First-principles data

crystal; symmetry; functional; result; experimental value
Hf3S5Se; Cm, monoclinic; r2SCAN+D3(BJ); "unit cell dimension a 13.48 Å; cell length b 3.649 Å; c-axis lattice parameter 8.688 Å; calculated density 6.244 g/cc; nearest-neighbor distance averaged over all atoms 2.545 Å; lattice parameter β (conventional cell) 105.4 °"; -
Nb5Ru; P4/mmm, tetragonal; DFT-r2SCAN; "unit cell dimension a 3.239 Å; c-axis lattice parameter 9.834 Å; calculated density 9.101 g/cc; nearest-neighbor distance averaged over all atoms 2.804 Å; minimum distance from Nb to its nearest neighbors 2.776 Å; longest Nb bond length in the first coordination shell 3.348 Å"; -
CsZn4P3; P4/mmm, tetragonal; DFT-r2SCAN; "unit cell dimension a 4.058 Å; c-axis lattice parameter 10.43 Å; calculated density 4.715 g/cc; nearest-neighbor distance averaged over all atoms 2.581 Å; minimum distance from Zn to its nearest neighbors 2.393 Å; longest Zn bond length in the first coordination shell 2.566 Å"; a = 4.085, c = 10.333 Å (200 K, diffraction)
In3GaAs4; Amm2; DFT-r2SCAN; "unit cell dimension a 4.244 Å; cell length b 8.487 Å; c-axis lattice parameter 12.01 Å; calculated density 5.483 g/cc; nearest-neighbor distance averaged over all atoms 2.553 Å"; -